First-principles data

[the study of adsorption in HSE06 (starting from r2SCAN's structures)] ZrVW(0 1 1) (space group Imma): adsorption energy E_ads of H at the HSE06 level = -0.81 eV
[HSE] orthorhombic cadmium diphosphide: calculated energy gap = 2.12 eV; vs lab value: CdP2 (P43212): band gap 2.02 eV (single crystal, 293 K)
[HSE06+D3] wurtzite-derived Zn2SbN3 (space group Cmc21): calculated smallest direct band-gap energy E_g,dir = 1.69 eV, bandgap calculated with spin–orbit coupling (SOC) = 1.69 eV, D_calc = 6.48 g/cc, decomposition energy ΔE_d (compound minus competing phases) = 103 meV per atom; vs lab value: Zn2SbN3 (alloy, P63mc): band gap 1.55 eV (film, 4.25 K, near-band-edge photoluminescence)
[r²SCAN] HfNi5 (space group F-43m): ΔE for the lowest-energy site swap of two unlike atoms = 2.01 eV